DFT results

Compound; Symmetry; System; Theory; Remark; Result; measured
ordered CdSe0.75Te0.25; Cm; +3.38% [010]/[100] shear strain; SCAN; -; hole mass (harmonic mean over directions) 0.206 m_e; -
Cd1 Se1 Sn2 Te2; P3m1; -; PBEsol; without LO-TO splitting; highest zone-center phonon 140 cm⁻¹; -
Ge1 Si5; C2/m; biaxially strained by +2.4% in the (100) plane; PBEsol; -; volume 21.1 Å³ per atom; -
Ba1 O6 Sr1 Zr2; Amm2; +4.5% equibiaxial strain in (001), other strain components zero; SevenNet-l3i5 (machine-learned potential); -; "energy relative to the unstrained cell 60.23 meV/atom; mean in-plane stress, positive in tension 12.79 GPa"; -
ordered PtSe1.5Te0.5; P3m1; -; vdW-DF-C09; -; calculated band gap 0.00 eV; -
As2 Ga3 In1 N2; Amm2; -; LDA; -; formation energy -0.15 eV per atom; -
Al3 As4 In4 P3; R3m; biaxially strained by -0.5% in the (0001) plane; PBE; -; calculated band gap 0.27 eV; -
ordered Ga1.5Al0.5O3; Cm; +1.2% axial strain in the [100] direction; PBEsol; -; "lattice constant a 12.29 Å; lattice constant b 2.997 Å; lattice constant c 5.751 Å; density 5.364 g/cm³; mean distance to the nearest neighbour 1.860 Å; shortest distance from Ga to its first shell of neighbours 1.834 Å"; -
N3 Nb1 Zr2; P-3m1; constrained to the HfZr2N3 lattice; TPSS; -; density of states within about 0.2 eV of the Fermi level 0.391 states/eV per atom; -
Ni2Cu5; C2/m; -3% biaxial strain in the (001) plane, other dimensions held; EAM (force field); -; "energy relative to the unstrained cell 24.18 meV/atom; mean in-plane stress, positive in tension -11.92 GPa"; -
S; Pm-3m; -; PBEsol+SOC; -; density of states within about 0.2 eV of the Fermi level 0.455 states/eV per atom; -
Ag1 Cu2 In1; F-43m; at a pressure of 2 GPa; WC; -; "density of states within about 0.2 eV of the Fermi level 0.260 states/eV per atom; mean Fermi velocity 13.07 10⁵ m/s"; -
Al1 Lu2 O6 Sc1; P4/mmm; -; PBE; -; formation energy -2.96 eV per atom; -
ordered Cd0.5Zn0.5Te; P3m1; +3% equibiaxial strain in (0001), other strain components zero; LDA; without LO-TO splitting; highest zone-center phonon 171 cm⁻¹; -
IrIn; Pm-3m; +1% biaxial strain in the (001) plane; AM05; -; calculated band gap 0.00 eV; -
arsenic(V) oxide (As2O5); Fdd2; -; PBEsol; -; volume 15.5 Å³ per atom; As2O5 (P212121): volume 12.07 Å³/atom (diffraction)